When rhombohedral perovskite AlBiO₃ (+1% biaxial strain in the (11-20) plane) is calculated with DD-r²SCANH, the calculated smallest direct gap is 4.868 eV.

When calcium borophosphate (CaBPO₅) (space group P3₁21) is calculated with AM05, the calculated smallest direct gap is 5.475 eV.

When Pb2ZnWO6 (space group I4/m) (at 6 GPa) is calculated with hybrid DFT (HSE06), the calculated smallest direct gap is 3.617 eV.

When Ga₂MgSSe₃ (space group P1) (+2% uniaxial strain along [001]) is calculated with hybrid DFT (HSE06), the calculated smallest direct gap is 3.026 eV, the energy relative to the unstrained cell is 1.790 meV/atom and the uniaxial stress, positive in tension is 1.185 GPa.

When PbZnP₂ (space group Aem2) is calculated with hybrid DFT (HSE06), the calculated smallest direct gap is 0.352 eV.

We ran MN12-SX on Cd3ZnSe2Te2 (space group R3m) and found that its calculated smallest direct gap is 1.083 eV.

We ran hybrid DFT (HSE06) on ordered Cd₀.₄Mg₀.₆Te (space group I4̄m2) and found that its calculated smallest direct gap is 2.470 eV.

When Ga₄NP₂As (space group Cm) (+1.5% uniaxial strain along [001]) is calculated with hybrid DFT (HSE06), the calculated smallest direct gap is 0.348 eV.

When GaAlTeSSe (space group Pc) is calculated with B1WC, the calculated smallest direct gap is 2.911 eV.

We ran DD-RSH-CAM on Mg₅SnSe₄Te₂ (space group P3m1) and found that its calculated smallest direct gap is 2.337 eV.

When C8H6N2O2Te4 (space group P-1) (+2% biaxial strain in the (010) plane) is calculated with HSE06+D3(BJ), the calculated smallest direct gap is 0.217 eV, the energy relative to the unstrained cell is 0.635 meV/atom and the mean in-plane stress, positive in tension is 0.187 GPa.

We ran vdW-DF2 on Zr₃Ca₄O₁₀ (space group I4/mmm) and found that its calculated smallest direct gap is 3.633 eV.

When BaAsTe₂F (space group C2/m) (on the lattice of BaSbTe2F) is calculated with rVV10, the calculated smallest direct gap is 0.258 eV.

We ran hybrid DFT (HSE06) on Zn₃Mg₂SeSTe₃ (space group C222₁) and found that its calculated smallest direct gap is 2.536 eV and its hole mass (harmonic mean over directions) is 0.371 m_e.

We ran evGW0@r²SCAN on PtHf₂S₂Se₄ (space group Cm) (+1% uniaxial strain along [001]) and found that its calculated smallest direct gap is 1.851 eV.

When Pb₂GeF₈ (space group C2/m) is calculated with DFT (r2SCAN), the calculated smallest direct gap is 5.228 eV.

When Pb3SeSI2 (space group Cm) is calculated with DFT-PBEsol, the calculated smallest direct gap is 1.194 eV.

We ran evGW0@r²SCAN on B-tantalum pentoxide (space group C2/c) (+2.25% uniaxial strain along [100]) and found that its calculated smallest direct gap is 4.976 eV. Measurements on unstrained Ta2O5 (Amm2) find a band gap of 4.0 eV (powder, diffuse reflectance).

When Zn₃SiSe₂F₆ (space group P3̄m1) is calculated with CAM-B3LYP, the calculated smallest direct gap is 7.011 eV.

We ran MS1 on Sc₄P₂SbAsO₁₆ (space group Immm) and found that its calculated smallest direct gap is 1.563 eV.

When C₂₈H₁₄O₆ (space group P2₁/c) (at 4 GPa) is calculated with DFT (r2SCAN), the calculated smallest direct gap is 0.511 eV.

When AlGaIn₂N₄ (space group Imm2) is calculated with hybrid DFT (HSE06), the calculated smallest direct gap is 1.713 eV.

We ran PBE0 on GaInB₄As₆ (space group Cm) (-2% uniaxial strain along [001]) and found that its calculated smallest direct gap is 1.732 eV.

We ran M06-SX on C₁₂H₄F₄Cl₂O₂ (space group P1̄) (at 2 GPa) and found that its calculated smallest direct gap is 2.695 eV.